[PET-OMat (a learned potential that was trained on PBE), at its own relaxed structure and not DFT's] Pd2Al (Pnma): formation energy = -0.8 eV/atom
[vdW-DF2] Hf3Ge2 (P4/mbm): formation energy = -0.4 eV/atom
[revTPSS] manganese tetraboride (MnB4) (P21/c): formation energy = -0.3 eV/atom
[RPA] L12 ErPt3, r²SCAN-relaxed geometry: formation energy = -1.1 eV/atom; vs expt.: formation enthalpy -374.4 kJ/mol (powder, direct synthesis calorimetry)
[PET-OMat (a learned potential that was trained on PBE), at its own relaxed structure and not DFT's] dipotassium peroxide (K2O2) (Cmce): formation energy = -1.1 eV/atom; vs expt.: formation enthalpy -494.1 kJ/mol (298.15 K)
[rev-vdW-DF2] Cu2CdSiS4 (Pmn21): formation energy = -0.6 eV/atom
[PBEsol] YAg (Pm-3m): formation energy = -0.4 eV/atom; vs expt.: formation enthalpy -53.6 kJ/mol
[r2SCAN0] FeGe(OH)6 (P1): formation energy = -1.4 eV/atom
[PBE] rock-salt NaBr (Fm-3m): formation energy = -1.6 eV/atom; vs expt.: formation enthalpy -359.9 kJ/mol (298 K, thermochemical tables)
[vdW-DF3-opt2] lithium gallium disulfide (LiGaS2) (Pna21): formation energy = -1.1 eV/atom
[SCAN] fluorite-type strontium dichloride (Fm-3m): formation energy = -2.8 eV/atom; vs expt.: formation enthalpy -828.4 kJ/mol (298 K)
[r2SCAN0] tellurium(IV) chloride (TeCl4) (C2/c): formation energy = -0.7 eV/atom; vs expt.: formation enthalpy -324 kJ/mol (298 K)
[HSE06+D3] BiCu3O2(SeO3)2Cl francisite: formation energy = -0.9 eV/atom
[PBEsol] CsSbSe2 (P21/c): formation energy = -0.7 eV/atom
[AM05] AlB2-type niobium diboride: formation energy = -0.8 eV/atom; vs expt.: formation enthalpy -251 kJ/mol, or -0.8673 eV/atom
[SCAN] antimony telluride iodide (SbTeI) (C2/m): formation energy = -0.2 eV/atom; vs expt.: formation enthalpy -55.9 kJ/mol (at 298 K, by electromotive force measurements)
[r2SCAN] dicalcium ferrite (Ca2Fe2O5) (Pnma): formation energy = -2.4 eV/atom; vs expt.: formation enthalpy -2133.8 kJ/mol (298 K)
[revPBE+D3] tetragonal TiRh: formation energy = -0.8 eV/atom; vs expt.: TiRh (phase not stated): formation enthalpy -143 kJ/mol (calorimetry at 1400 K, high-temperature mixing calorimetry)
[BLYP] Pb4V2O4(Se2O5)(SeO3)4 (Fdd2): formation energy = -1.3 eV/atom
[PBE0] Ba2ZnV2O8 (P21/c): formation energy = -2.7 eV/atom
[r2SCAN, corrected for spin-orbit coupling] Tl3VS4 (I-43m): formation energy = -0.7 eV/atom
[rev-vdW-DF2] gallium(III) fluoride (GaF3) (R-3c): formation energy = -2.7 eV/atom; vs expt.: formation enthalpy -1163 kJ/mol (hexagonal)
[SCAN] marcasite-type ruthenium diantimonide (Pnnm): formation energy = -0.3 eV/atom; vs expt.: formation enthalpy -50.4 kJ/mol, or -0.174 eV per atom (give or take 0.016, by direct synthesis calorimetry)
[r2SCAN+D4] Cu2MgSiS4 (Pmn21): formation energy = -0.9 eV/atom